Within DFT (LDA), Al4Ga3As7 in R3m (+0.75% shear strain between [1-100] and [0001]) is found to have a calculated direct band gap of 0.602 eV.

Within DFT-PBE, O$_3$W in Pm$\bar{3}$m, #221 is found to have a calculated direct band gap of 1.624 eV. Experimentally, O3W (P21/c) has a smallest direct gap of 3.5 eV (direct optical gap, photoelectrochemical).

ZrSnS3Se in P3m1 (-1.2% biaxial strain in the (0001) plane) was studied in hybrid DFT (HSE06), where its calculated direct band gap equals 2.013 eV.

Within optB88-vdW, wurtzite OZn in P6$_3$mc, #186 (under biaxial strain of +1.5% in the (0001) plane) is found to have a calculated direct band gap of 0.749 eV. Measurements on unstrained OZn (P63mc) find a band gap of 3.2 eV (300 K).

Within B3LYP, Hf$_2$O$_6$Sn in P$\bar{3}$m1, #164 is found to have a calculated direct band gap of 5.006 eV.

Within GW (G0W0@PBE), SiO2 in P3121 (+3.6% biaxial strain in the (0001) plane) is found to have a calculated direct band gap of 9.212 eV. Experiment gives unstrained SiO2 (P42/mnm) an optical gap of 8.75 eV (single crystal, 290 K, optical absorption threshold).

Within GW (G0W0@PBE), beta-GaSe is found to have a calculated direct band gap of 1.785 eV. When it is measured, the smallest direct gap is 1.97 eV (powder, diffuse reflectance).

Within HSE06@PBE, B1 FRb (under biaxial strain of -1% in the (110) plane) is found to have a calculated direct band gap of 7.657 eV. Experimentally, unstrained FRb (rock salt, Fm-3m) has a band gap of 10.3 eV (mostly low-temperature values).

Within DFT (r2SCAN), tetragonal OSZr in P4/nmm, #129 (under uniaxial strain of +1% in the [110] direction) is found to have a calculated direct band gap of 1.214 eV.

Within r2SCAN+D3(BJ), CuC$_5$N$_3$H$_4$S in P2$_1$, #4 (under an applied pressure of 6 GPa) is found to have a calculated direct band gap of 1.345 eV.

Within HSE06@PBE, InGaAl2O6 in R3 (+2% uniaxial strain along [0001], other dimensions held) is found to have a calculated direct band gap of 4.987 eV.

Li$_2$NbO$_6$Ta in R$\bar{3}$, #148 was studied in HSE06@PBE, where its calculated direct band gap equals 4.931 eV.

Ba$_4$Hf$_3$O$_{10}$S$_2$Zr in P4mm, #99 was studied in HSE06@PBE, where its calculated direct band gap equals 3.571 eV.

Within DFT-PBE, C$_{14}$GeSn in Amm2, #38 is found to have a calculated direct band gap of 1.860 eV.

8H-CSi (initially P63mc, polymorph 1) was studied in HSE06@PBE, where its calculated direct band gap equals 3.890 eV. In experiments on CSi (3C, F-43m), the smallest direct gap is 6.0 eV (298 K).

Within HSE03, O$_2$SeY$_2$ in P$\bar{3}$m1, #164 is found to have a calculated direct band gap of 3.236 eV.

Within PBE+SOC, a sheet of BrLi (+3.2% in-plane biaxial strain) is found to have a calculated direct band gap of 5.150 eV.

AlN$_4$Sc$_3$ in Cmmm, #65 (under uniaxial strain of -1% in the [001] direction) was studied in DFT (LDA) (remark: doubtful: the gap is so narrow that the bands may be crossed or inverted), where its calculated direct band gap equals 0.063 eV.

Bi$_2$O$_2$S in I4/mmm, #139 (in the Bi$_2$O$_2$Se lattice) was studied in HSE06+D3(BJ), where its calculated direct band gap equals 2.311 eV.

Within DFT (LDA), WMoTe4 in P-6m2 (-0.8% biaxial strain in the (0001) plane) is found to have a calculated direct band gap of 1.087 eV.

Cl$_4$Cs$_6$O in R$\bar{3}$c, #167 (under biaxial strain of -2% in the (0001) plane) was studied in hybrid DFT (HSE06), where its calculated direct band gap equals 3.167 eV.

WMo3S8 in Pmm2 (+2% biaxial strain in the (010) plane) was studied in HSE06@PBE, where its calculated direct band gap equals 1.831 eV.

HgO$_8$Ta$_2$Zr in Cm, #8 was studied in HSE06@PBE, where its calculated direct band gap equals 3.277 eV.

S$_4$SnZr in P$\bar{3}$m1, #164 was studied in DFT (LDA), where its calculated direct band gap equals 1.384 eV.

α-MgO$_4$S (under biaxial strain of -1.5% in the (001) plane) was studied in HSE06@PBE, where its calculated direct band gap equals 8.084 eV.

Within WC, a sheet of Al$_2$SSe (in the Ga$_2$SeS lattice) is found to have a calculated direct band gap of 2.604 eV.

BaHfO$_7$Ti$_2$ in Imma, #74 was studied in r2SCAN+rVV10, where its calculated direct band gap equals 3.005 eV.

Within DFT-PBEsol, Cd$_4$MgO$_8$Zn$_3$ in Pm, #6 (under uniaxial strain of +2.4% in the [001] direction) is found to have a calculated direct band gap of 0.196 eV.

Al$_2$As$_5$In$_4$Sb in Cm, #8 (+2% biaxial strain parallel to (100), zero out-of-plane strain) was studied in hybrid DFT (HSE06), where its calculated direct band gap equals 0.690 eV.

Within DFT (LDA), In2AlSb3 in P3m1 (+1% uniaxial strain along [11-20]) is found to have a calculated direct band gap of 0.186 eV.

Within GW (G0W0@PBE), rutile-type O$_2$Zr is found to have a calculated direct band gap of 5.098 eV. When O2Zr (monoclinic, P21/c) is measured, the smallest direct gap is 5.3 eV (electron energy loss spectroscopy).

Within HSE06@PBE, LiNa$_3$S$_4$ in P$\bar{6}$m2, #187 (under uniaxial strain of -1% in the [0001] direction) is found to have a calculated direct band gap of 2.268 eV.